{"formula": "Lu4SnC2Bi", "sg": "P-6m2", "xc": "DFT (PBEsol)", "lowest optical phonon frequency at Γ (imaginary shown as negative) [1/cm]": 37.98}
{"formula": "ZnAlAsSe", "sg": "R3m", "xc": "BEEF-vdW", "lowest optical phonon frequency at Γ (imaginary shown as negative) [1/cm]": 61.77}
{"formula": "alpha-Ti", "case": "biaxially strained by +1.2% in the (10-10) plane", "xc": "EAM (force field)", "lowest optical phonon frequency at Γ (imaginary shown as negative) [1/cm]": 138.4}
{"formula": "Hf4PtPd", "sg": "P4/mmm", "case": "+2.4% uniaxial strain parallel to [001]", "xc": "r2SCAN meta-GGA", "lowest optical phonon frequency at Γ (imaginary shown as negative) [1/cm]": 58.33}
{"formula": "Au2POF5", "sg": "Imm2", "case": "on the lattice of Ag2POF5", "xc": "DFT (PBEsol)", "lowest optical phonon frequency at Γ (imaginary shown as negative) [1/cm]": -112.7}
{"formula": "PtPd5GeSi2", "sg": "Amm2", "xc": "MACE-MPA-0 (machine-learned potential)", "lowest optical phonon frequency at Γ (imaginary shown as negative) [1/cm]": 33.49}
{"formula": "ZrNbNiSi3", "sg": "Amm2", "xc": "r2SCAN meta-GGA", "lowest optical phonon frequency at Γ (imaginary shown as negative) [1/cm]": 125.1}
{"formula": "HfNb2N", "sg": "P4/nmm", "case": "biaxially strained by +1% in the (001) plane", "xc": "HSE06 hybrid DFT", "lowest optical phonon frequency at Γ (imaginary shown as negative) [1/cm]": 77.25}
{"formula": "cristobalite-type GeO2", "sg": "P41212", "case": "+3% biaxial (110) strain at constant perpendicular cell length", "xc": "r2SCAN meta-GGA", "lowest optical phonon frequency at Γ (imaginary shown as negative) [1/cm]": 65.36, "orientationally averaged electronic relative permittivity εr,∞": 2.687, "direction-averaged n(0)": 1.639, "experiment": "unstrained GeO2 (P42/mnm): electronic permittivity 4.4 (along c); unstrained GeO2 (amorphous): refractive index 1.607 (at 589 nm)"}
{"formula": "CdHgTeSe", "sg": "Cm", "xc": "DFT (PBEsol)", "lowest optical phonon frequency at Γ (imaginary shown as negative) [1/cm]": 20.69}
{"formula": "ordered In0.5Ga0.25Al0.25P", "sg": "Pm", "case": "-2% uniaxial strain parallel to [010]", "xc": "r2SCAN meta-GGA", "lowest optical phonon frequency at Γ (imaginary shown as negative) [1/cm]": 55.29}
{"formula": "MgAg2SiTe4", "sg": "I-42m", "xc": "DFT (PBEsol)", "lowest optical phonon frequency at Γ (imaginary shown as negative) [1/cm]": 29.62}
{"formula": "ordered Sc0.2Ga0.8N", "sg": "I4/m", "xc": "GFN1-xTB (tight binding)", "lowest optical phonon frequency at Γ (imaginary shown as negative) [1/cm]": 127.9}
{"formula": "Sc3Pd2Ga3Si", "sg": "P-62m", "xc": "DFT (PBEsol)", "lowest optical phonon frequency at Γ (imaginary shown as negative) [1/cm]": 106.2}
{"formula": "LaZnPO", "sg": "P4/nmm", "xc": "DFT (PBEsol)", "lowest optical phonon frequency at Γ (imaginary shown as negative) [1/cm]": 68.82, "average κL at 300 K [W m-1 K-1]": 8.795, "κL (⊥ c, 300 K) [W m-1 K-1]": 11.20, "lattice thermal conductivity κL along c at 300 K [W m-1 K-1]": 3.976, "orientation-averaged phonon thermal conductivity at 300 K for isotopically pure material [W m-1 K-1]": 8.966}
{"formula": "MnO", "sg": "P63mc", "case": "with the lattice vectors of CdO", "xc": "DFT (PBEsol)", "lowest optical phonon frequency at Γ (imaginary shown as negative) [1/cm]": 100.2}
{"formula": "WPt5", "sg": "P-62m", "case": "at 4.5 gigapascals", "xc": "EAM (force field)", "lowest optical phonon frequency at Γ (imaginary shown as negative) [1/cm]": 59.11}
{"formula": "Zr2CuAs4", "sg": "P-4m2", "xc": "HSE06 hybrid DFT", "lowest optical phonon frequency at Γ (imaginary shown as negative) [1/cm]": 80.36}
{"formula": "PbGeAs2", "sg": "I-42d", "xc": "HSE06 hybrid DFT", "lowest optical phonon frequency at Γ (imaginary shown as negative) [1/cm]": 35.57}
{"formula": "CuAl3P2Se2", "sg": "P-4m2", "xc": "r2SCAN meta-GGA", "lowest optical phonon frequency at Γ (imaginary shown as negative) [1/cm]": 64.93, "average κL at 300 K [W m-1 K-1]": 9.399, "κL (⊥ c, 300 K) [W m-1 K-1]": 11.73, "orientation-averaged phonon thermal conductivity at 300 K for isotopically pure material [W m-1 K-1]": 9.553}
{"formula": "gamma-GaSe", "sg": "R3m", "case": "+1.6% uniaxial strain parallel to [11-20]", "xc": "PET-MAD-S 1.6+D3(BJ) (machine-learned potential)", "lowest optical phonon frequency at Γ (imaginary shown as negative) [1/cm]": 57.39}
{"formula": "B2Al4AsSb5", "sg": "P3m1", "xc": "vdW-DF3-opt1", "lowest optical phonon frequency at Γ (imaginary shown as negative) [1/cm]": 32.65}
{"formula": "ordered InP0.875As0.125", "sg": "R3m", "xc": "r2SCAN meta-GGA", "lowest optical phonon frequency at Γ (imaginary shown as negative) [1/cm]": 26.98, "average κL at 300 K [W m-1 K-1]": 35.71, "κL (⊥ c, 300 K) [W m-1 K-1]": 37.14, "lattice thermal conductivity κL along c at 300 K [W m-1 K-1]": 32.85, "orientation-averaged phonon thermal conductivity at 300 K for isotopically pure material [W m-1 K-1]": 35.89}
{"formula": "Na2ThAs2", "sg": "P-3m1", "case": "+2.4% biaxial (11-20) strain at constant perpendicular cell length", "xc": "r2SCAN meta-GGA", "lowest optical phonon frequency at Γ (imaginary shown as negative) [1/cm]": 92.62}